DFT results

cubic perovskite PTO, Pm-3m starting model by DFT-PBE → relative energy vs. the P4mm polymorph 38.54 meV/atom
lonsdaleite (C) (P63/mmc), at 2 GPa by DFT-PBEsol → hole effective mass mh* harmonically averaged over directions 0.453 m0 [experiment: C (diamond, Fd-3m) at ambient pressure: hole mass = 0.75 m_e (300 K, density-of-states)]
stannic oxide (#5), -1% (001) biaxial strain by PET-OMAD-S (machine-learned potential) → volume 26.4 Å³/atom [experiment: unstrained SnO2 (P42/mnm): volume = 11.92 Å³/atom (diffraction)]
cadmium germanium arsenide (#43) by DFT-PBE → volume 26.3 Å³/atom
Cs2 Mn1 S2 (#72), uniaxial strain ε = -2% along [001] by DFT-PBE → computed energy gap 1.17 eV
Ge2 Si1 (#119) by DFT-PBEsol → volume 21.9 Å³/atom
ordered PbZr0.5Hf0.5O3 (#25), -1% (001) biaxial strain by DFT-r2SCAN → volume 14.3 Å³/atom
ordered Mg0.375Cd0.5Hg0.125S (#6), with the lattice vectors of Mg3Cd4HgSe8 by HSE06@PBE → computed energy gap 2.04 eV
Nb1 S1 Se3 W1 (#156), +1% (0001) biaxial strain by PBE+D3(BJ) → volume 20.1 Å³/atom
Ba2HfZrO6 (Fm-3m) by SevenNet-0 (machine-learned potential) → volume 15.1 Å³/atom
Ge3 Hf3 N8 (#174) by DFT-r2SCAN → electron effective mass 0.33 m0
Co1 Mg1 O2 (#47), -2% (100) biaxial strain by PET-OMat-S (machine-learned potential) → E_strained − E_unstrained 7.987 meV/atom, average in-plane normal stress (+ tensile, − compressive) -6.659 GPa